DFT results

compound  space group  system  functional  remark  result  observed
Ga4NSb3  P3m1  -  TASK  -  density of states within about 0.2 eV of the Fermi level 0.118 states/eV per atom  -
PuIr3B2  P6/mmm  +0.8% biaxial strain in the (0001) plane  HSE12s  -  density of states within about 0.2 eV of the Fermi level 0.278 states/eV per atom; spin polarisation near the Fermi level 36.74 %; largest spin moment on one atom 5.055 μB; energy relative to the unstrained cell 2.988 meV/atom; mean in-plane stress, positive in tension 4.379 GPa  -
monoclinic CdTeSe2  No. 12  -  vdW-DF3-opt2  -  density of states within about 0.2 eV of the Fermi level 0.154 states/eV per atom  -
Ru2PtPdNi4  Pmm2  -  r²SCAN  -  density of states within about 0.2 eV of the Fermi level 1.612 states/eV per atom  -
MnFeCo2Ni4  Pmm2  -1.5% biaxial strain in the (001) plane  GGA-PBEsol  -  density of states within about 0.2 eV of the Fermi level 1.035 states/eV per atom; spin polarisation near the Fermi level -6.23 %; largest spin moment on one atom 2.957 μB; energy relative to the unstrained cell 4.028 meV/atom; mean in-plane stress, positive in tension -4.242 GPa  -
tetragonal Pt2Co  No. 139  -  WC  -  density of states within about 0.2 eV of the Fermi level 0.911 states/eV per atom; mean Fermi velocity 4.360 10⁵ m/s; spin polarisation near the Fermi level -51.36 %; largest spin moment on one atom 2.041 μB  -
hexagonal WSiC2  No. 186  with the lattice vectors of TiSiC2  r²SCAN  -  density of states within about 0.2 eV of the Fermi level 0.513 states/eV per atom  -
cubic MoCaF6  No. 225  -  DFT-LDA  -  density of states within about 0.2 eV of the Fermi level 0.920 states/eV per atom; spin polarisation near the Fermi level 100 %; largest spin moment on one atom 1.619 μB  -
YSi2  P6/mmm  -  r2SCAN-L  -  density of states within about 0.2 eV of the Fermi level 0.581 states/eV per atom; mean Fermi velocity 7.005 10⁵ m/s  -
tetragonal Al5Ru2Ta  No. 139  pressure: 6 GPa  SCAN  -  density of states within about 0.2 eV of the Fermi level 0.596 states/eV per atom  -
TiTaW4  F-43m  -  DFT-LDA  -  density of states within about 0.2 eV of the Fermi level 0.559 states/eV per atom  -
trigonal Cr3Ta2C2N3  No. 156  biaxial ε_∥ = -1.5%, (0001) plane  rSCAN  -  density of states within about 0.2 eV of the Fermi level 0.229 states/eV per atom  -
tetragonal Ni3CoGe2  No. 99  biaxial ε_∥ = +2.4%, (001) plane  r²SCAN  -  density of states within about 0.2 eV of the Fermi level 0.695 states/eV per atom; energy relative to the unstrained cell 9.957 meV/atom; mean in-plane stress, positive in tension 5.461 GPa  -
Ag2CuSn2  I4/mmm  -  DFT-LDA  -  density of states within about 0.2 eV of the Fermi level 0.368 states/eV per atom  -
IrCu2Al4  Cmmm  -  HSE  -  density of states within about 0.2 eV of the Fermi level 0.195 states/eV per atom; shear modulus (Hill average) 90.29 GPa; Young's modulus (Hill average) 223.8 GPa; Poisson's ratio (Hill average) 0.240; longitudinal speed of sound in a polycrystal 6.129 km/s; transverse speed of sound in a polycrystal 3.586 km/s  -
rhombohedral NiRuGe2Si2  No. 166  -  r2SCAN+rVV10  -  density of states within about 0.2 eV of the Fermi level 0.366 states/eV per atom  -
CaLa2CoBi  Imma  +1% biaxial strain in the (001) plane  vdW-DF3-opt1  -  density of states within about 0.2 eV of the Fermi level 0.730 states/eV per atom  -
trigonal Pb2Si5C  No. 156  with the lattice vectors of Sn2Si5C  GGA-PBEsol  -  density of states within about 0.2 eV of the Fermi level 0.308 states/eV per atom  -
tetragonal AlRhIrTi  No. 119  -  r²SCAN  -  density of states within about 0.2 eV of the Fermi level 0.253 states/eV per atom; mean Fermi velocity 6.502 10⁵ m/s  -
Mn4C  Pm-3m  -  LDA+SOC  doubtful: the cells may be in different spin or electronic states, so their differences needn't come from the stated change  density of states within about 0.2 eV of the Fermi level 1.070 states/eV per atom; largest spin moment on one atom 3.489 μB; largest orbital moment on one atom, in size 0.031 μB  -
orthorhombic PtRu7  No. 42  ε_[010] = +2%, uniaxial  GGA-PBEsol  -  density of states within about 0.2 eV of the Fermi level 0.890 states/eV per atom; energy relative to the unstrained cell 9.892 meV/atom; uniaxial stress, positive in tension 11.46 GPa  -
tetragonal Pt4Si  No. 129  -  GAM  -  density of states within about 0.2 eV of the Fermi level 0.546 states/eV per atom  -
fct PtCo  -  [100]–[001] shear strain: +2.25%  DFT-LDA  -  density of states within about 0.2 eV of the Fermi level 1.189 states/eV per atom; mean Fermi velocity 3.776 10⁵ m/s; spin polarisation near the Fermi level -50.49 %; largest spin moment on one atom 1.666 μB; energy relative to the unstrained cell 3.214 meV/atom; shear stress 3.579 GPa  PtCo (P4/mmm): ordered moment 1.7 μB (for Co, on a powder)
tetragonal MoTaN  No. 129  pressure: 6 GPa  HSE  -  density of states within about 0.2 eV of the Fermi level 0.193 states/eV per atom  -
tetragonal Ni4PtFeMn4  No. 99  ε_biax = +1.6% in the (001) plane, all other strains zero  HSE  -  density of states within about 0.2 eV of the Fermi level 0.199 states/eV per atom; spin polarisation near the Fermi level 20.71 %; largest spin moment on one atom 4.109 μB; energy relative to the unstrained cell 5.777 meV/atom; mean in-plane stress, positive in tension 4.290 GPa  -
monoclinic Ag4Pd2Ti  No. 12  ε_[010] = +1%, uniaxial  GGA-PBEsol  -  density of states within about 0.2 eV of the Fermi level 0.488 states/eV per atom; energy relative to the unstrained cell 0.222 meV/atom; uniaxial stress, positive in tension 0.506 GPa  -
cubic Laves phase Co2Sc  -  with the lattice vectors of UCo2  GGA-PBEsol  -  density of states within about 0.2 eV of the Fermi level 1.257 states/eV per atom; spin polarisation near the Fermi level -34.21 %; largest spin moment on one atom 0.971 μB  -
tetragonal RuCoCaGe2  No. 119  ε_[001] = +2.4%, uniaxial  vdW-DF  -  density of states within about 0.2 eV of the Fermi level 0.590 states/eV per atom  -
In3BP3As  P3m1  -  MS2  -  density of states within about 0.2 eV of the Fermi level 0.035 states/eV per atom  -
rhombohedral Ga2Au2ZrMg2  No. 166  -  DFT-LDA  -  density of states within about 0.2 eV of the Fermi level 0.422 states/eV per atom  -
rhombohedral W2VTaC3  No. 160  -  r²SCAN  -  density of states within about 0.2 eV of the Fermi level 0.445 states/eV per atom  -
orthorhombic PdMg2O3  No. 71  [100]–[010] shear strain: +6.75%  r²SCAN  -  density of states within about 0.2 eV of the Fermi level 0.579 states/eV per atom; energy relative to the unstrained cell 12.46 meV/atom; shear stress 5.886 GPa  -